orthorhombic ReTb2C2 in Pnma by r2SCAN (remark: 4f levels left out) => computed energy gap 0.00 eV
Ca2Ir4GaP3 in P-4m2 by r2SCAN => formation enthalpy -0.88 eV per atom
cubic Zn3Pd2Si in Fd-3m by r2SCAN => Pd–Si nearest-neighbor distance 2.48 Å, Pd–Zn nearest-neighbor distance 2.53 Å
monoclinic AgPdLa2 in P2_1/m by r2SCAN => second-order elastic constant C11 75.0 GPa, second-order elastic constant C12 58.1 GPa, second-order elastic constant C13 50.8 GPa, second-order elastic constant C22 79.0 GPa, second-order elastic constant C23 50.2 GPa, second-order elastic constant C33 66.5 GPa
orthorhombic Tl5SbO5 in Cmc2_1 by r2SCAN => average QTAIM charge of Tl 0.66 e, average QTAIM charge of Sb 2.96 e, average QTAIM charge of O -1.25 e
TbHS in P-6m2 by r2SCAN => Bader volume averaged over Tb sites 14.9 Å^3, Bader volume averaged over H sites 7.0 Å^3, Bader volume averaged over S sites 24.0 Å^3
monoclinic Zn2AgSr2 in C2/m by r2SCAN => imaginary part of the interband dielectric function at 3 eV 3.2, imaginary part of the interband dielectric function at 5 eV 2.7
Sr2Ru2O7 in Fd-3m by r2SCAN => imaginary part of the interband dielectric function at 0.5 eV 3.5, imaginary part of the interband dielectric function at 0.75 eV 2.0, imaginary part of the interband dielectric function at 1 eV 3.4, imaginary part of the interband dielectric function at 1.25 eV 6.5, imaginary part of the interband dielectric function at 1.5 eV 9.8, imaginary part of the interband dielectric function at 2 eV 10
orthorhombic Co5Cr3 in Cmmm by r2SCAN => saturation magnetization 0.58 T, spin polarization at EF -81 %
triclinic potassium tetrasilicate (K2Si4O9) in P-1 by r2SCAN shifted to the HSE06 gap => n(589 nm) for E ⊥ bc 1.49, n (λ = 589 nm, E at 46° to c) 1.49, n (λ = 589 nm, E at 27° to b) 1.50
tetragonal gallium antimonate (GaSbO4) in I4_1md by r2SCAN => formation enthalpy -1.80 eV per atom
rhombohedral Al3IrLa2 in R-3m by r2SCAN => ħω_p 3.39 eV, rms electron group velocity at EF 5.10 ×10⁵ m/s, bulk resistivity × electron mean free path 23.5 ×10⁻¹⁶ Ω m², minimum plasma frequency 3.31 eV, highest plasma frequency ωp in any direction 3.53 eV, ρλ along the most favorable axis 23.3 ×10⁻¹⁶ Ω m²
C10H14ClMnN5O5 in P-1 by r2SCAN+rVV10 => maximum spin moment within an atomic sphere 4.14 μ_B
cubic SnPd2Li in Fm-3m by r2SCAN => real part of the relative permittivity at 633 nm -7.4, absorptive part ε2 of the complex permittivity for 633 nm light 4.2
monoclinic NpYNa2O6 in P2_1/c by r2SCAN shifted to the HSE06 gap + spin-orbit coupling => long-wavelength refractive index 2.02, electronic contribution to the dielectric constant 4.10, n at 589 nm 2.10, birefringence in the long-wavelength limit 0.004, birefringence (λ = 589 nm) 0.003, V-number 15
monoclinic V3NiZn2O8 in C2 by r2SCAN+U => B/G 3.09, speed of longitudinal sound waves 7.05 km/s, sound velocity vT (shear mode) 3.35 km/s, Debye sound velocity vD 3.77 km/s, Debye temperature (ΘD) 513 K, κL,min 1.6 W/m·K
AuVSe2 in P63/mmc by r2SCAN => ΘCW -912 K
triclinic C14H18N2Ni2O14 in P-1 by r2SCAN+U+rVV10 => ΔE_hull 135 meV/atom, density ρ 2.07 g/cm3
tetragonal NiLaAs2 in P4/nmm by r2SCAN => formation enthalpy -1.00 eV per atom
Th(NO3)2(OH)2·2H2O in C2/c by r2SCAN+rVV10 => atomic volume 9.4 Å³ per atom [experiment: volume 9.71 Å³/atom (110 K, diffraction)]
orthorhombic IrNbP in Pnma by r2SCAN => computed energy gap 0.00 eV
orthorhombic Pt3Pd3Zr2 in Pmmm by r2SCAN => D(EF) with spin-orbit interaction 0.14 per eV per atom
SrPt2InSn in P21/m by r2SCAN => electron occupation of the 5s subshell per tin atom 1.5, occupied Sn 5s band center relative to the Fermi level -7.65 eV, electron occupation of the 5p subshell per tin atom 2.8, occupied Sn 5p band center relative to the Fermi level -3.29 eV
orthorhombic Rh5Ru3 in Pmm2 by r2SCAN => imaginary part of the interband dielectric function at 0.5 eV 201, imaginary part of the interband dielectric function at 0.75 eV 122, imaginary part of the interband dielectric function at 1 eV 79, imaginary part of the interband dielectric function at 1.25 eV 62, imaginary part of the interband dielectric function at 1.5 eV 52, imaginary part of the interband dielectric function at 2 eV 45
monoclinic Rh2Ni2Mo in C2/m by r2SCAN => Mo atomic magnetic moment μ(Mo) -0.04 μ_B
cubic Np3Tl4NaO12 in Im-3m by r2SCAN => bandgap calculated with spin–orbit coupling (SOC) 0.00 eV
tetragonal InPd2Gd2 in P4/mbm by r2SCAN => main component Vzz of the EFG tensor at Gd 6.13 ×10²¹ V/m², asymmetry parameter η of the Gd EFG tensor 0.03, Gd quadrupolar coupling constant CQ (absolute value) 188 MHz, highest ν_NQR(Gd) 94.2 MHz, main component Vzz of the EFG tensor at Pd 12.0 ×10²¹ V/m², asymmetry parameter η of the Pd EFG tensor 0.41
trigonal TlUP2O8 in P-3m1 by r2SCAN+U shifted to the HSE06 gap => index of refraction at 589 nm for light polarized perpendicular to the c-axis 1.81, index of refraction along c at a wavelength of 589 nm 1.83
orthorhombic SnSc6S4 in Cmcm by r2SCAN => electron occupation of the 3d subshell per scandium atom 2.0, occupied Sc 3d band center relative to the Fermi level -2.83 eV, electron occupation of the 5s subshell per tin atom 1.4, occupied Sn 5s band center relative to the Fermi level -7.90 eV, electron occupation of the 5p subshell per tin atom 3.4, occupied Sn 5p band center relative to the Fermi level -2.50 eV
MnCo6P4 in P-6m2 by r2SCAN => formation enthalpy -0.51 eV per atom
tetragonal ZnReTi2 in P4/mmm by r2SCAN => Ti 3d PDOS at EF (states/eV/Ti atom) 0.86, Re 5d PDOS at EF (states/eV/Re atom) 0.19, Zn 3d PDOS at EF (states/eV/Zn atom) 0.021
orthorhombic AlSr2SbS5 in Cmc2_1 by r2SCAN => average electron effective mass 0.68 m_e